Calculated properties

Compound & Space group & Case & Functional & Remark & Result & measured \\
\hline
SrSi4O9 & P-6c2 & - & LAK & - & computed lowest direct bandgap 5.312 eV & - \\
rhombohedral Sb2Se3 & R-3m & - & HSE06 hybrid DFT & doubtful: it includes the strain energy of another functional's geometry & ΔHf -0.23 eV/atom & Sb2Se3 (phase not stated): formation enthalpy = -133 kJ/mol (298.15 K, derived from enthalpy of mixing at 935 K, liquid mixing calorimetry) \\
PF3 & Ama2 & biaxial ε∥ = -1.5%, (100) plane & HSE06+D3 & - & computed VBM–CBM gap 7.25 eV & - \\
Zr2NbVO8F2 & Cm & - & r2SCAN meta-GGA & - & ΔHf -3.27 eV/atom & - \\
Ta5W3N6 & C2/m & - & DFT (PBEsol) & - & electronic DOS in a window of about ±0.4 eV centered on the Fermi energy 0.382 states/eV per atom & - \\
Sc5Al3 & I4/mcm & - & r2SCAN meta-GGA & - & ρ 2.981 g/cm^3; average nearest-neighbor distance 2.876 Å; lattice parameter a 11.23 Å; length of lattice vector c 5.404 Å; average distance from the Sc site to its first coordination shell 3.249 Å & - \\
C6H8As2O4 & P21/c & - & HSE06+D3(BJ) & - & ΔHf -0.27 eV/atom & - \\
wurtzite InP & P63mc & biaxial ε∥ = -1.6%, (10-10) plane & r2SCAN meta-GGA & - & volume 25.2 Å^3/atom & unstrained InP (F-43m): volume = 25.27 Å³/atom (diffraction) \\
Ag & Pm-3n & - & rMS-RPBEl & - & electronic DOS in a window of about ±0.2 eV centered on the Fermi energy 0.280 states/eV per atom & - \\
ZnGa2O4 spinel & - & biaxial ε∥ = +1%, (001) plane & DFT (PBEsol) & - & total energy per atom referenced to zero strain 1.325 meV atom⁻¹; ⟨σ∥⟩ (tension positive) 2.206 GPa & - \\
COS & R3m & - & G0W0+BSE & - & ground-state direct-exciton binding energy 4.196 eV; optical gap (lowest bright exciton) 7.616 eV; real part of the complex refractive index at 589 nm with excitonic effects 1.579 & COS (R3m): refractive index = 1.574 (film, at 670 nm, 50 K, two-angle laser interferometry) \\
Cu3Au-type Mn3Ge & - & +1.6% biaxial strain in (111), no Poisson relaxation & DFT (PBEsol) & - & total magnetic moment per atom 1.29 Bohr magnetons per atom & unstrained Mn3Ge (D0_22, I4/mmm): saturation moment per atom = 0.23 μB (298 K, composition Mn3.4Ge) \\
K2LiScBr6 & I4/m & - & DFT (PBEsol) & - & ΔHf -1.86 eV/atom & - \\
Lu2Sc6SbAs7 & Imm2 & - & SevenNet-l3i5 (machine-learned potential) & - & isotropic shear modulus μ (Hill approximation) 38.11 GPa; Young's modulus (Voigt–Reuss–Hill average) 98.09 GPa; VRH Poisson's ratio 0.287; polycrystalline longitudinal sound velocity 4.620 km s⁻¹; polycrystalline transverse sound velocity 2.526 km s⁻¹; elastic-constant Debye temperature TD 299.3 K & - \\
GdNb2Al4 & I4/mmm & - & HSE06 hybrid DFT & - & total magnetic moment per atom 1.00 Bohr magnetons per atom & - \\
rorisite (CaFCl) & P4/nmm & - & evGW@r²SCAN & - & computed lowest direct bandgap 10.25 eV & - \\
AlB2-type VB2 & P6/mmm & -2.4% biaxial strain in the (0001) plane & PET-OMat-S (machine-learned potential) & without LO-TO splitting & top zone-centre optical mode 1006 cm^-1 & - \\
Cr2NbWN4 & P3m1 & biaxial ε∥ = +1.6%, (0001) plane & r2SCAN meta-GGA & - & lattice parameter a 3.208 Å; length of lattice vector c 10.27 Å; ρ 7.927 g/cm^3; average nearest-neighbor distance 1.929 Å; minimum first-shell distance around W 1.989 Å; distance from W to its farthest first-shell neighbor 2.151 Å & - \\
Ti2NbVSi4 & Pmmm & - & OFR2 & - & ΔHf -0.41 eV/atom & - \\
Ta2Ir5RuGe4 & I4/mmm & +2.4% biaxial strain in (001), no Poisson relaxation & r2SCAN meta-GGA & - & average nearest-neighbor distance 2.658 Å; minimum first-shell distance around Ir 2.590 Å; distance from Ir to its farthest first-shell neighbor 3.138 Å & - \\
HfSn2Se6 & R-3 & biaxial ε∥ = +2%, (0001) plane & rev-vdW-DF2 & - & volume 26.5 Å^3/atom & - \\
Pd & Fm-3m & -0.75% biaxial strain in the (111) plane & DFT (PBEsol) & - & electronic DOS in a window of about ±0.2 eV centered on the Fermi energy 2.192 states/eV per atom; ⟨vF⟩ 3.011 10⁵ m/s; total energy per atom referenced to zero strain 1.355 meV atom⁻¹; ⟨σ∥⟩ (tension positive) -2.318 GPa & - \\
Y3As2Bi & P-3m1 & P3m1 order with 17% unlike pairs & DFT (PBEsol) & doubtful: a label or description may not fit the structure that was computed & electronic DOS in a window of about ±0.4 eV centered on the Fermi energy 0.188 states/eV per atom; relative energy taking the P-3m1 atomic ordering with 33% unlike-species pairs as zero 0.155 meV atom⁻¹ & - \\
Ca2VO4 & I-42d & ferromagnetic & HSE06 hybrid DFT & - & strong optical absorption onset E_onset at 10 μm⁻¹ 6.325 eV; reflectance R at λ = 589 nm 8.545 %; refractive index at 589 nm 1.826; Im(ñ) at 589 nm 0.000; refractive index at 193 nm 2.340; Im(ñ) at 193 nm 0.211 & - \\